Simulation summary

Formula & Space group & System & Method & Result & lab value \\
\hline
AlInZn$_{3}$O$_{6}$ & R3m, #160 & - & r²SCAN & energy offset between the first and second valence bands 0.00 eV & - \\
SnZr$_{6}$O$_{2}$F$_{22}$ & P6$_{3}$mc, #186 & Mössbauer signal from 119Sn nuclei & r²SCAN & Sn Mössbauer isomer shift with respect to CaSnO$_{3}$ or SnO$_{2}$ 4.53 mm/s; ΔE$_{Q}$(Sn) 0.13 mm/s; EFG tensor eigenvalue V$_{zz}$ for Sn -1.61 ×10²¹ V/m²; EFG asymmetry parameter η at the Sn site 0.00 & - \\
AuPd$_{3}$Ca$_{4}$ & P4/mmm, #123 & - & r²SCAN & PDOS(E$_{F}$) of calcium 3d orbitals per eV per atom of Ca 0.24; PDOS(E$_{F}$) of palladium 4d orbitals per eV per atom of Pd 0.090; PDOS(E$_{F}$) of gold 5d orbitals per eV per atom of Au 0.032 & - \\
BiIn2MoO8 & Cmmm & - & r²SCAN & volume 12.9 A^3/atom & - \\
C$_{12}$H$_{12}$Cl$_{4}$N$_{2}$Pt & P-1, #2 & - & r2SCAN+rVV10 & EFG tensor eigenvalue V$_{zz}$ for N 1.88 ×10²¹ V/m²; EFG asymmetry parameter η at the N site 0.40; N quadrupolar coupling constant C$_{Q}$ (absolute value) 0.929 MHz; highest N NQR frequency 0.790 MHz & - \\
Cu$_{5}$YS$_{4}$ & Immm, #71 & - & r2SCAN shifted to the HSE06 gap & calculated onset–gap separation (E$_{onset}$ − E$_{gap}$) 0.03 eV; threshold energy for direct absorption of 10 per micrometer 2.36 eV; 589 nm absorption coefficient due to k-conserving transitions 6.3 per μm; theoretical maximum power conversion efficiency of a 0.5 μm thick solar cell from direct absorption 31.6 % & - \\
AmCuBr$_{6}$ & C2/m, #12 & - & r2SCAN+U+rVV10 & free-carrier plasma frequency 0.32 eV; r.m.s. Fermi speed 0.91 ×10⁵ m/s; electrical resistivity times electron MFP 493 ×10⁻¹⁶ Ω m²; smallest intraband plasma frequency 0.17 eV; largest intraband plasma frequency 0.47 eV; ρλ along the most favorable axis 249 ×10⁻¹⁶ Ω m² & - \\
LaSb2 & Cmce & - & r2SCAN+rVV10 & λ at the reflectance dip 530 nm; reflectance at the dip 38 % & - \\
C9H10AsNO4 & P-1 & - & r2SCAN+rVV10 shifted to the HSE06 gap & long-wavelength index of refraction 1.80; optical permittivity ε$_{opt}$ 3.24; refractive index at 589 nm 1.86; optical birefringence (λ → ∞) 0.466; refractive-index anisotropy at 589 nm 0.558; ν$_{d}$ 16 & - \\
Co$_{3}$Nb$_{2}$MgSb$_{3}$ & Cc, #9 & - & r²SCAN & calculated smallest same-k valence-to-conduction gap with SOC 1.13 eV & - \\
cerium monoxide & Fm-3m, #225 & - & r2SCAN+U & real part of the dielectric function at 633 nm -5.2; imaginary dielectric function ε$_{2}$(633 nm) 6.1 & - \\
Cu3Ga & Pm-3m & - & r²SCAN & number of electrons in occupied 3d states per Cu atom 9.7; E$_{F}$-referenced center of mass of the occupied Cu 3d partial DOS -3.43 eV; number of electrons in occupied 4s states per Ga atom 1.3; E$_{F}$-referenced center of mass of the occupied Ga 4s partial DOS -7.22 eV; number of electrons in occupied 4p states per Ga atom 2.8; E$_{F}$-referenced center of mass of the occupied Ga 4p partial DOS -4.13 eV & - \\
Sc5Ni2PtIn2 & P4/mbm & - & r²SCAN & imaginary part of the interband dielectric function at 3 eV 13; imaginary part of the interband dielectric function at 5 eV 9.3 & - \\
platinum monoboride & P-1, #2 & - & r²SCAN & volume 11.8 A^3/atom & PtB (P63/mmc): volume = 9.91 Å³/atom (diffraction) \\
CuAsP & P2$_{1}$/c, #14 & - & r²SCAN & number of electrons in occupied 3d states per Cu atom 9.7; occupied Cu 3d band centre relative to the VBM -2.75 eV; number of electrons in occupied 4s states per As atom 1.7; occupied As 4s band centre relative to the VBM -11.33 eV; number of electrons in occupied 4p states per As atom 3.6; occupied As 4p band centre relative to the VBM -3.92 eV & - \\
Ni$_{3}$TiCa$_{2}$As$_{4}$ & P-4m2, #115 & - & r²SCAN & Ti quadrupolar coupling constant C$_{Q}$ (absolute value) 5.34 MHz; highest Ti NQR frequency 1.14 MHz & - \\